Simulation summary

Task: estimate the TASK result for α-PbO2-type GeO2 (Pbcn).
Answer: calculated band gap 2.81 eV
In the lab, GeO2 (rutile, P42/mnm) shows a band gap of 4.6 eV.

Task: estimate the DFT-PBE result for VW2Si6 (Fmmm).
Answer: calculated band gap 0.00 eV

Task: estimate the GW (G₀W₀@PBE) result for rock-salt RbBr (Fm-3m) (at 3 GPa).
Answer: calculated band gap 7.02 eV
In experiments on RbBr (rocksalt, Fm-3m) at ambient pressure, the band gap is 7.4 eV.

Q: What does HSE06@PBE give for Ba2H3NO6 (P-62m)?
A: The calculated band gap is 4.49 eV.

Q: What does LAK give for C15 ZrV2 (Fd-3m)?
A: The calculated band gap is 0.00 eV.
Experimentally, it has a band gap of 0 eV (a metal, no gap).

Task: estimate the DFT-PBE result for SrNiOTe (Cmcm) (at 6 GPa).
Answer: calculated band gap 0.00 eV

Q: What does DFT-PBE give for InNO4 (P3221)?
A: The calculated band gap is 1.50 eV.

Task: estimate the HSE06@PBE result for wurtzite MgTe (at 2 GPa).
Answer: calculated band gap 3.54 eV
Measurements on MgTe (β, wurtzite, P63mc) at ambient pressure find a band gap of 3.49 eV (direct).

Task: estimate the DFT-r2SCAN result for ordered Ta0.5Nb0.5Ru3 (P4/mmm) (+1.2% shear strain between [001] and [110]).
Answer: calculated band gap 0.00 eV

Q: What does HSE06@PBE give for As2Te3 (C2/m) (+0.8% uniaxial strain along [100])?
A: The calculated band gap is 0.53 eV.
In experiments on unstrained As2Te3 (C2/m), the band gap is 1.0 eV (298 K).

Q: What does HSE06@PBE give for Ge3SO6 (Cmcm) (at 2 GPa)?
A: The calculated band gap is 3.85 eV.

Q: What does WC give for NbN (I4_1md)?
A: The calculated band gap is 0.30 eV.
Experimentally, NbN (phase not stated) has a band gap of 0 eV (a metal, no gap).

Task: estimate the DFT-HSE06 result for KLaTi2O6 (Amm2).
Answer: calculated band gap 3.52 eV

Task: estimate the DFT-r2SCAN result for Al2Mn (Fm-3m).
Answer: calculated band gap 0.00 eV

Task: estimate the DFT (LDA) result for InGaN2 (P-4m2).
Answer: calculated band gap 0.44 eV
Experimentally, In0.5Ga0.5N (alloy, wurtzite, P63mc) has a band gap of 1.75 eV (film, 295 K, optical absorption).

Task: estimate the HSEsol result for rhombohedral NdAlO3.
Answer: calculated band gap 5.00 eV

Task: estimate the DFT-PBE result for HfZr2SiO8 (I-4).
Answer: calculated band gap 4.22 eV

Q: What does DFT-PBE give for Cd2ZnN2 (I4/mmm)?
A: The calculated band gap is 0.00 eV.

Q: What does PBE0@PBE give for gamma-Si3N4 (Fd-3m)?
A: The calculated band gap is 5.36 eV.
In experiments on it, the band gap is 4.8 eV (c (cubic)).

Q: What does DFT-PBEsol give for TiPdAgAl (F-43m) (on the lattice of TiPdAgGa)?
A: The calculated band gap is 0.00 eV.

Q: What does DFT-r2SCAN give for 8H-ZnS (+2% uniaxial strain along [0001], other dimensions held)?
A: The calculated band gap is 2.59 eV.
In experiments on unstrained ZnS (8H, P63mc), the band gap is 3.83 eV.

Q: What does DFT-PBEsol give for Sc2AlN3 (P-3m1)?
A: The calculated band gap is 0.27 eV.

Q: What does optB88-vdW give for NbReS2Se2 (P-6m2) (+3% biaxial strain in the (0001) plane)?
A: The calculated band gap is 0.00 eV.

Q: What does PBE0 give for In3BN4 (P3m1)?
A: The calculated band gap is 1.94 eV.

Q: What does DFT-r2SCAN give for LiBiSe2 (P4mm)?
A: The calculated band gap is 0.50 eV.

Q: What does LAK give for AuNiSn2 (R3)?
A: The calculated band gap is 0.00 eV.

Task: estimate the vdW-DF-C09 result for PdS2 (Pbca) (-2.4% biaxial strain in the (001) plane).
Answer: calculated band gap 0.00 eV
Experiment gives unstrained PdS2 (Pbca) a band gap of 0.8 eV (powder, upper end of quoted experimental range 0.7-0.8 eV).

Task: estimate the GLLB-SC result for Al4Sb3P (P-43m) (-3% biaxial strain in the (001) plane, other dimensions held).
Answer: calculated band gap 1.37 eV

Task: estimate the DFT-r2SCAN result for PtSn4 (Ccce) (+1.5% biaxial strain in the (001) plane, other dimensions held).
Answer: calculated band gap 0.00 eV
When unstrained PtSn4 (orthorhombic PtSn4 type, Ccce) is measured, the band gap is 0 eV (metallic, no gap).

Q: What does PBE0 give for ZnV2O6 (C2) (+1.6% biaxial strain in the (001) plane) (remark: doubtful: this method may have relaxed the cell to another structure than the given one)?
A: The calculated band gap is 4.76 eV.
Measurements on unstrained ZnV2O6 (C2/m) find a band gap of 2.09 eV (powder, diffuse reflectance).

Q: What does GW (G₀W₀@PBE) give for tetragonal perovskite RbTaO3 (P4mm)?
A: The calculated band gap is 3.34 eV.

Task: estimate the DFT-HSE06 result for a 2D slab of NiSBr (on the lattice of CrSBr).
Answer: calculated band gap 0.00 eV